Cu₅Ge in R32 by r2SCAN => volume 12.0 Å³/atom
TiPdNiGa in F4̄3m by r2SCAN => volume 13.8 Å³/atom
Sn₃Sb₂ in P3̄m1 by PBEsol => volume 29.8 Å³/atom
KRbTe in F-43m by HSE06 => volume 49.2 Å³/atom
In₄GaAsSb₄ in R3m by PET-MAD-S 1.6 (machine-learned potential) => volume 32.4 Å³/atom
TaSi7C2Ge6 in Imm2 by PBEsol => volume 18.4 Å³/atom
CdHg2Zn2S5 in R3m by Stillinger-Weber (force field) => volume 22.8 Å³/atom
ordered InSb₀.₇₅As₀.₂₅ in P3m1 by r2SCAN => volume 33.5 Å³/atom
ScZrRuRh in F-43m by MS-B86bl => volume 17.0 Å³/atom
L11 PtPd in R3̄m by optB88-vdW => volume 15.6 Å³/atom
WZ AlAs by PBEsol => volume 22.9 Å³/atom; vs observed: AlAs (F-43m): volume = 22.67 Å³/atom (diffraction)
Hf₃AgCu₂ in P4/mmm by SevenNet-l3i5 (machine-learned potential) => volume 17.8 Å³/atom
ScTiP in P4/nmm by HSEsol => volume 16.1 Å³/atom
BaTa₂Se₆ in P3̄1m by r2SCAN => volume 30.3 Å³/atom
ordered Sn₀.₂₅Si₀.₇₅ in Pmmn, ε_[010] = -3%, uniaxial by WC => volume 23.2 Å³/atom
NaAgAl₂S₂Te₂ in C2 by HSE06 => volume 26.5 Å³/atom
ordered Sn₀.₄Si₀.₄Ge₀.₂ in R3m, ε_[0001] = -1.6%, uniaxial by r2SCAN => volume 26.0 Å³/atom
ZnSbTe in Pmn2₁ by HSE06 => volume 26.6 Å³/atom
Y₃Ag₂Ga in P4/mmm by r²SCAN+D3(BJ) => volume 23.0 Å³/atom
Ta₂RhPd in P4/mmm by LDA => volume 15.2 Å³/atom
PdAlF₆ in C2/m by r²SCAN+rVV10 => volume 11.7 Å³/atom
TaRuNiCu in Pmmm by PBEsol => volume 13.0 Å³/atom
TaP in I4₁md, (001) plane strained biaxially by -1.6% by r2SCAN => volume 15.5 Å³/atom
Te2Se in R3m by rev-vdW-DF2 => volume 30.6 Å³/atom